Measurements on IrSi (Pnma) find a = 5.546 Å (powder, on the paper's own axes).
Q: What does PBEsol give for orthorhombic IrSi [Pnma, #62] (MnP prototype, lattice parameters ordered b < a < c)?
A: The a-axis lattice constant is 5.533 Å, the b-axis lattice constant is 3.225 Å and the lattice parameter c is 6.274 Å.

Task: estimate the PBEsol result for layered hexagonal AlN alloyed with Ca and Ti (8.33% and 8.33% of the cation sublattice, respectively), flat layers imposed (lattice-matched in plane to wurtzite (0001), biaxially strained by +2%, one SQS supercell (Al40Ca4Ti4N48)) (remark: not checked against measurements).
Answer: unit-cell parameter a 3.251 Å and lattice constant c 4.368 Å

Task: estimate the r2SCAN+rVV10 result for rutile TiO2 with 1 In for Ti and 1 Cl for O in 16 formula units (lowest arrangement found, stress-free, space group Cm, the ideal rutile cell's axes a ≤ b) (remark: not checked against measurements; the rutile cell can't hold a distortion that may lower it).
Answer: cell parameter a 4.635 Å, b lattice parameter 4.671 Å, lattice parameter c 2.986 Å, cell volume divided by the number of formula units 32.31 Å^3 and maximum deviation of the cell angles from 90° 1.9 °

Q: What does PBEsol give for La,Gd-codoped polar orthorhombic (Pca2_1) Hf0.5Zr0.5O2 with La on 6.25% and Gd on 6.25% of the cation sites and compensating vacancies on 3.12% of the O sites (no applied stress, one SQS realization with cell contents Hf14Zr14La2Gd2O62) (remark: not checked against measurements)?
A: The unit-cell parameter a is 5.268 Å, the unit-cell parameter b is 5.093 Å and the lattice constant c is 5.145 Å.

Q: What does r2SCAN give for B+Gd co-substituted AlN in the zinc blende structure (cation site fractions: B 4.17%, Gd 4.17%) (no applied stress, one SQS realization with cell contents Al44B2Gd2N48) (remark: not checked against measurements)?
A: The unit-cell parameter a is 4.381 Å.

Task: estimate the r2SCAN+rVV10 result for rock salt-type GaN:Li,Hf (4.17% Li, 8.33% Hf, relative to all cations) (no applied stress, one SQS realization with cell contents Ga42Hf4Li2N48) (remark: not checked against measurements).
Answer: unit-cell parameter a 4.253 Å

Q: What does PBEsol give for BaZrO3 (perovskite, 8 f.u.) with Zr-for-Ba substitution (×1) and Ba vacancy (×1) (most favourable arrangement found, vanishing stress tensor, Pmm2, pseudocubic setting with a ≤ b ≤ c) (remark: not checked against measurements)?
A: The cell parameter a is 4.097 Å, the b lattice parameter is 4.132 Å, the lattice parameter c is 4.163 Å, the cell volume divided by the number of formula units is 70.49 Å^3 and the average bond angle at anions shared by neighboring octahedra is 161.5 °.

Task: estimate the r2SCAN result for layered hexagonal (held flat) GaN with Zn on 16.7% of the cation sites and Zr on 16.7% of the cation sites (clamped to the wurtzite phase's (0001) plane at +2% biaxial strain, one quasi-random Ga32Zn8Zr8N48 cell) (remark: not checked against measurements).
Answer: unit-cell parameter a 3.339 Å and lattice constant c 4.873 Å

Task: estimate the PBEsol result for Ca+Sn co-substituted GaN in the zinc blende structure (cation site fractions: Ca 8.33%, Sn 8.33%) (no applied stress, one SQS realization with cell contents Ga40Ca4Sn4N48) (remark: not checked against measurements).
Answer: unit-cell parameter a 4.592 Å

Q: What does r2SCAN+rVV10 give for rutile TiO2 with 4 Zn for Ti and 8 Sb for Ti in 12 formula units (lowest arrangement found, stress-free, space group P42/mnm, the ideal rutile cell's axes a ≤ b) (remark: not checked against measurements)?
A: The cell parameter a is 4.672 Å, the b lattice parameter is 4.672 Å, the lattice parameter c is 3.100 Å and the cell volume divided by the number of formula units is 33.83 Å^3.

Task: estimate the r2SCAN result for the zinc-blende phase of ZnO in which lithium substitution for 8.33% of the cations is compensated by vacancies on 4.17% of the oxygen sublattice (no applied stress, one SQS realization with cell contents Zn44Li4O46) (remark: not checked against measurements).
Answer: unit-cell parameter a 4.559 Å

Task: estimate the PBEsol result for Ga+Gd co-substituted AlN in the zinc blende structure (cation site fractions: Ga 16.7%, Gd 16.7%) (no applied stress, one SQS realization with cell contents Al32Ga8Gd8N48) (remark: not checked against measurements).
Answer: unit-cell parameter a 4.543 Å

Q: What does r2SCAN+rVV10 give for rock salt-type AlN:Sr,Zr (8.33% Sr, 8.33% Zr, relative to all cations) (no applied stress, one SQS realization with cell contents Al40Sr4Zr4N48) (remark: not checked against measurements)?
A: The unit-cell parameter a is 4.246 Å.

Task: estimate the PBEsol result for perovskite BaTiO3 with 4 Ca for Ba and 4 Zr for Ti in 8 formula units (one quasi-random cell, stress-free, space group P1, pseudocubic axes a ≤ b ≤ c) (remark: not checked against measurements).
Answer: cell parameter a 3.969 Å, b lattice parameter 4.003 Å, lattice parameter c 4.077 Å and cell volume divided by the number of formula units 64.76 Å^3

Q: What does r2SCAN+rVV10 give for layered hexagonal AlN alloyed with Mg and Ti (16.7% and 16.7% of the cation sublattice, respectively), flat layers imposed (lattice-matched in plane to wurtzite (0001), biaxially strained by -2%, one SQS supercell (Al32Mg8Ti8N48)) (remark: not checked against measurements)?
A: The unit-cell parameter a is 3.122 Å and the lattice constant c is 4.508 Å.

Q: What does PBEsol give for rutile TiO2 with 4 Sb for Ti and 1 Ti vacancy in 12 formula units (lowest arrangement found, stress-free, space group Pmm2, the ideal rutile cell's axes a ≤ b) (remark: not checked against measurements; the rutile cell can't hold a distortion that may lower it; its symmetry isn't settled)?
A: The cell parameter a is 4.634 Å, the b lattice parameter is 4.634 Å, the lattice parameter c is 3.022 Å, the cell volume divided by the number of formula units is 32.45 Å^3 and the maximum deviation of the cell angles from 90° is 0.3 °.

Task: estimate the PBEsol result for (Al, Nb) co-doped Ruddlesden-Popper Sr5Ti4O13 (1 Al and 1 Nb on Ti sites per 2 formula units) (lowest-energy arrangement found, stress-free, space group C2, axes of the ideal Ruddlesden-Popper cell with a ≤ b) (remark: not checked against measurements).
Answer: cell parameter a 3.882 Å, b lattice parameter 3.883 Å, lattice parameter c 35.873 Å, cell volume divided by the number of formula units 270.37 Å^3 and average bond angle at anions shared by neighboring octahedra 176.2 °

Task: estimate the r2SCAN+rVV10 result for rs-AlN doped with 6.25 cat.% Ca and compensated by V_N on 2.08% of the N sites (no applied stress, one SQS realization with cell contents Al45Ca3N47) (remark: not checked against measurements).
Answer: unit-cell parameter a 4.101 Å

Q: What does r2SCAN give for planar-constrained hexagonal h-GaN with 8.33% of the cations replaced by In (lattice-matched in plane to wurtzite (0001), biaxially strained by -3%, one SQS supercell (Ga44In4N48)) (remark: not checked against measurements)?
A: The unit-cell parameter a is 3.118 Å and the lattice constant c is 6.019 Å.

Task: estimate the r2SCAN+rVV10 result for TiO2:Mg,Sb (rutile, 1 Mg_Ti + 2 Sb_Ti in 16 f.u.) (stress-free Cm structure, most stable atomic arrangement found, ideal rutile cell setting (a ≤ b)) (remark: not checked against measurements; the rutile cell can't hold a distortion that may lower it; its symmetry isn't settled).
Answer: cell parameter a 4.604 Å, b lattice parameter 4.604 Å, lattice parameter c 2.977 Å, cell volume divided by the number of formula units 31.55 Å^3 and maximum deviation of the cell angles from 90° 0.1 °

Task: estimate the PBEsol result for Ca/Sn co-substituted wurtzite AlN with cation-site fractions of 25% Ca and 25% Sn (no applied stress, one SQS realization with cell contents Al24Ca12Sn12N48) (remark: not checked against measurements).
Answer: unit-cell parameter a 3.374 Å and lattice constant c 5.320 Å

Task: estimate the LDA result for layered hexagonal AlN alloyed with Ca and Zr (8.33% and 8.33% of the cation sublattice, respectively), flat layers imposed (lattice-matched in plane to wurtzite (0001), biaxially strained by -2%, one SQS supercell (Al40Ca4Zr4N48)) (remark: not checked against measurements).
Answer: unit-cell parameter a 3.125 Å and lattice constant c 4.620 Å

Q: What does r2SCAN give for Be+Si co-substituted GaN in the zinc blende structure (cation site fractions: Be 4.17%, Si 4.17%) (no applied stress, one SQS realization with cell contents Ga44Be2Si2N48) (remark: not checked against measurements)?
A: The unit-cell parameter a is 4.465 Å.

Task: estimate the LDA result for polar orthorhombic (Pca21) HfO2 with Y on 12.5% of the cation sites and compensating vacancies on 3.12% of the O sites ((001) film, +2% epitaxial strain, one Hf28Y4O62 SQS supercell) (remark: not checked against measurements).
Answer: unit-cell parameter a 5.291 Å, unit-cell parameter b 5.117 Å and lattice constant c 4.996 Å

Q: What does r2SCAN+rVV10 give for layered hexagonal AlN alloyed with Mg and Hf (8.33% and 8.33% of the cation sublattice, respectively), flat layers imposed (lattice-matched in plane to wurtzite (0001), biaxially strained by -1%, one SQS supercell (Al40Mg4Hf4N48)) (remark: not checked against measurements)?
A: The unit-cell parameter a is 3.139 Å and the lattice constant c is 4.529 Å.

Task: estimate the LDA result for layered hexagonal Al0.75Sc0.25N held planar, containing substitutional oxygen on 6.25% of anion sites compensated by vacancies on 2.08% of cation sites (lattice-matched in plane to wurtzite (0001), biaxially strained by -2%, one SQS supercell (Al35Sc12N45O3)) (remark: not checked against measurements).
Answer: unit-cell parameter a 3.139 Å and lattice constant c 4.494 Å

Q: What does r2SCAN+rVV10 give for perovskite CaTiO3 with 1 Ce for Ti in 8 formula units (stress-free, space group P1, pseudocubic axes a ≤ b ≤ c) (remark: not checked against measurements)?
A: The cell parameter a is 3.858 Å, the b lattice parameter is 3.863 Å, the lattice parameter c is 3.885 Å, the cell volume divided by the number of formula units is 57.87 Å^3, the average bond angle at anions shared by neighboring octahedra is 150.5 ° and the maximum deviation of the cell angles from 90° is 1.2 °.

Q: What does r2SCAN give for polar orthorhombic (Pca21) HfO2 with Mg on 3.12% of the cation sites and Mo on 3.12% of the cation sites (stress-free, one quasi-random Hf30MgMoO64 cell) (remark: not checked against measurements)?
A: The unit-cell parameter a is 5.246 Å, the unit-cell parameter b is 5.022 Å and the lattice constant c is 5.055 Å.

Task: estimate the r2SCAN result for ZnO in the layered hexagonal phase constrained to stay flat, with Se replacing 8.33% of the anions (unstrained Zn48O44Se4 supercell) (remark: not checked against measurements).
Answer: unit-cell parameter a 3.458 Å and lattice constant c 4.708 Å

Task: estimate the LDA result for rock salt AlN with In on 8.33% of the cation sites and Gd on 8.33% of the cation sites (stress-free, one quasi-random Al40In4Gd4N48 cell) (remark: not checked against measurements).
Answer: unit-cell parameter a 4.178 Å

Task: estimate the PBEsol result for In+La co-substituted AlN in the zinc blende structure (cation site fractions: In 12.5%, La 12.5%) (no applied stress, one SQS realization with cell contents Al36In6La6N48) (remark: not checked against measurements).
Answer: unit-cell parameter a 4.589 Å

Q: What does r2SCAN give for layered hexagonal GaN alloyed with Mg and Hf (16.7% and 16.7% of the cation sublattice, respectively), flat layers imposed (lattice-matched in plane to wurtzite (0001), biaxially strained by -2%, one SQS supercell (Ga32Mg8Hf8N48)) (remark: not checked against measurements)?
A: The unit-cell parameter a is 3.219 Å and the lattice constant c is 5.189 Å.